First-principles data

1. wurtzite CdTe [P63mc], Ge substituting for Te, 1 in 18: SOGGA (remark: doubtful: it includes the strain energy of another functional's geometry) substitution energy 2.8 eV
2. double perovskite Sr₂AlNbO₆, Nb-site Na, 1 out of 4: BEEF-vdW substitution energy 11.8 eV
3. Yb₉Si₁₃Ge₂ [P1, triclinic], short dopant–dopant distance: r²SCAN d_min(Ge–Ge) 2.556 Å
4. InAl₅Sb₂As₄ [Pm, monoclinic]: PBEsol direction-averaged hole mass mh (harmonic mean) 0.174 mₑ, ΔE_mix vs. Pm InAl₅Sb₆ and Pm InAl₅As₆ 33.57 meV atom⁻¹
5. B8 AlAs, Al-site Hg, 1 out of 18: r²SCAN DOS within ~0.4 eV of EF 0.193 states/eV per atom
6. Zr₄N₅(100) [I4/m, tetragonal], film 7.2 angstroms in thickness: r²SCAN average distance from each atom to its closest neighbor 2.068 Å, vertical distance between the film's topmost and bottommost nuclei 6.415 Å, minimum distance between any two atoms 1.995 Å
7. FeB [Cmcm, orthorhombic]: HSE06 DOS within ~0.4 eV of EF 0.289 states/eV per atom, spin polarization near EF -9.41 %, largest local magnetic moment (spin contribution) 2.895 Bohr magnetons [experiment: FeB (Pnma): ordered moment 1.1 μB (for Fe, 4 K, magnetisation)]
8. K₂SBr₅Cl [I4mm, tetragonal]: TPSS CBM effective mass 0.42 mₑ
9. MnB [Cmcm], (001) surface, 17.6 Å film: LDA DOS within ~0.2 eV of EF 0.429 states/eV per atom, spin polarization near EF 7.85 %, largest local magnetic moment (spin contribution) 3.100 Bohr magnetons
10. Mn₄Fe₃Ni₅ [Cm, monoclinic], Ni-site Pd (site 5 of 5), 1 out of 15: PBEsol (remark: not the ground state; doubtful) substitution energy 0.4 eV
11. Cd₃STe₂ [P3m1, trigonal]: HSE06 computed widest band gap in the vicinity of the Fermi level 0.960 eV, computed HOMO-LUMO energy gap ΔEHL 0.960 eV
12. Tl₂MnGeCl₆ [R3̄, rhombohedral]: r2SCAN+rVV10 (remark: not the ground state) largest local magnetic moment (spin contribution) 4.521 Bohr magnetons
13. BeCdHg2Te4 [I-4]: PBEsol E_form -0.2 eV atom⁻¹
14. Na4NpO5 [I4/m]: LDA+U largest local magnetic moment (spin contribution) 0.988 Bohr magnetons
15. Mn₂Pd₃ [I4/mmm, tetragonal]: PBEsol+SOC (remark: not the ground state) net magnetic moment μ 1.8 μ_B/atom
16. Rb₂TiF₅(100) [Immm, orthorhombic], film 10.0 angstroms in thickness: PBEsol E_vac − E_VBM 1.6 eV